First-principles data

Task: estimate the DFT (r2SCAN) result for NaSnH (sodium tin hydride) in P21/m.
Answer: lowest optical phonon frequency at Γ (imaginary shown as negative) 86.06 1/cm

Task: estimate the rVV10 result for CH3N3O2Se in P-1 (+0.8% biaxial strain in the (010) plane).
Answer: hole eff. mass (directional harmonic avg.) 3.720 m₀, energy relative to the unstrained structure 0.120 meV per atom and mean biaxial stress (tension positive) 0.196 GPa

Task: estimate the DFT (PBEsol) result for intermetallic V2AuAl in I4/mmm (on the lattice of Ta2AuAl).
Answer: incompressibility 83 GPa

Task: estimate the Stillinger-Weber (force field) result for Hg3ZnS4 in Amm2.
Answer: Hill-averaged shear modulus G_H 22.67 GPa, modulus of elasticity (Hill average) 61.26 GPa, isotropic Poisson ratio (VRH) 0.351, longitudinal wave velocity of the polycrystalline aggregate 3.769 km/s, transverse acoustic velocity v_T in polycrystalline form 1.806 km/s and elastic Debye temperature θ_D 210.3 K

In the lab, Ni0.8Mn0.2 (alloy) shows a saturation moment per atom of 0.43 μB (96 K, at elevated temperature, not extrapolated to 0 K, magnetization).
Q: What does DFT (PBEsol) give for intermetallic MnNi4 in I4/m?
A: The magnetic moment is 1.1 μB per atom.

Task: estimate the DFT (r2SCAN) result for Ga3In4As4Sb3 in R3m.
Answer: formation energy from the elements -0.3 eV atom⁻¹

Q: What does hybrid DFT (HSE06) give for intermetallic Ti4CoCu3 in I4mm?
A: The calculated band-gap energy is 0.0 eV.

Q: What does DFT (r2SCAN) give for VMnPd6 in P4/mmm (at 10 GPa)?
A: The density of states within about 0.2 eV of the Fermi energy is 0.655 states/eV per atom, the spin polarization ratio near the Fermi energy is 20.34 % and the highest spin magnetic moment among all atomic sites is 4.238 μB.

Q: What does DFT (LDA) give for NiAlCl6 (nickel aluminum chloride) in C2/m (+1.5% biaxial strain in the (100) plane)?
A: The magnetic moment is 0.1 μB per atom.

Task: estimate the DFT (PBEsol) result for intermetallic TiMoMn4 in F-43m (-0.8% biaxial strain in the (001) plane).
Answer: energy relative to the unstrained structure 1.439 meV per atom and mean biaxial stress (tension positive) -2.258 GPa

Q: What does r2SCANh give for Pb5S2SeTe2 in I4mm (+1% biaxial strain in the (110) plane)?
A: The calculated band-gap energy is 1.3 eV.

When Ga2AlN3 (alloy, P63mc) is measured, the band gap is 4.09 eV (film, photoluminescence peak).
Task: estimate the hybrid DFT (HSE06) result for Ga2AlN3 (gallium aluminum nitride) in P3m1.
Answer: calculated minimum direct band gap 3.811 eV